Hf₂TiWNi₂Si₆ (space group Cm) / OFR2 (remark: doubtful: it includes the strain energy of another functional's geometry) / formation energy -0.43 eV atom⁻¹
Ga6Al2P7Sb (space group P1) / PBEsol / calculated widest band gap in the vicinity of the Fermi level 0.718 eV / calculated electronic gap between occupied and empty levels 0.718 eV
Hf₃Ni₄Si₄ (space group Immm), Y_{Hf} (6-fold site), 1-in-9 replacement / HSE06 / electronic DOS in a window of about ±0.4 eV centered on the Fermi energy 0.278 states/eV per atom
IrNi (space group I41/amd), (001) surface, 9.3 Å film / MS-B86bl / work function φ 5.27 eV
BaPdSeS (space group P2₁/m) / HSE06 (remark: doubtful: it includes the strain energy of another functional's geometry) / mixing energy relative to BaPdS₂ and BaPdSe₂ in the Cmcm structure 4.228 meV/atom
Ca₃IrIn₃Ge₂ (space group P6̄2m), (101̄0) surface, 6.3 Å thin film / HSE06 (remark: doubtful: it includes the strain energy of another functional's geometry) / surface energy per unit area 0.99 J m⁻²
V2TaMoS8 (space group Imm2) / optPBE-vdW / degree of spin polarisation around E_F -17.66 % / largest atomic spin magnetic moment 0.824 μ_B
imiterite (Ag₂HgS₂) / PET-MAD-S 1.6 (machine-learned potential) / V/N 20.8 Å3/atom; vs experimental value: volume 20.34 Å³/atom (diffraction)